TeSe2 (R-3m) by HSE06+D3(BJ) → calculated bandgap 0.4 eV
spinel nickel germanate, +1% biaxial strain in the (001) plane by DFT-PBEsol → calculated bandgap 0.6 eV
FeSeS (Pmn21) by WC → calculated bandgap 0.5 eV
NiZnTe (P4/nmm) by HISS → calculated bandgap 0.0 eV
NbTiSi₄ (Amm2) by LAK → calculated bandgap 0.0 eV
Ga₄BAs₅ (I4̄m2), on the lattice of Ga4BP5 by HSEsol → calculated bandgap 0.9 eV
HfNbNi (Ima2), on the lattice of TaNbNi by hybrid DFT (HSE06) → calculated bandgap 0.0 eV
Mg₂Hg₂Se₃Te (R3m), on the lattice of Cd2Hg2Se3Te by vdW-DF3-opt1 → calculated bandgap 0.0 eV
Bi₃SbS₄Br₄ (P1), -1.2% biaxial strain in the (100) plane by HSE06+D3(BJ) → calculated bandgap 2.1 eV
alpha-AgGaO2 (R-3m), -3% biaxial strain in the (0001) plane by hybrid DFT (HSE06) → calculated bandgap 2.0 eV [measured: unstrained AgGaO2 (3-layer polytype, R-3m): band gap 2.5 eV (powder, diffuse reflectance)]
cinnabar (mercury sulfide) (P3₂21) by DD-RSH-CAM → calculated bandgap 2.1 eV [measured: band gap 2.1 eV (cinnabar (alpha), direct)]
cobalt carbodiimide (P6₃/mmc) by r²SCAN+rVV10 → calculated bandgap 0.0 eV